In the lab, BaS (Fm-3m) at ambient pressure shows a volume of 32.58 Å³/atom (diffraction).
Task: estimate the DFT-r2SCAN result for cubic barium monosulfide in Pm-3m, #221 (external pressure of 6 GPa).
Answer: average volume per atom 26 Å³ per atom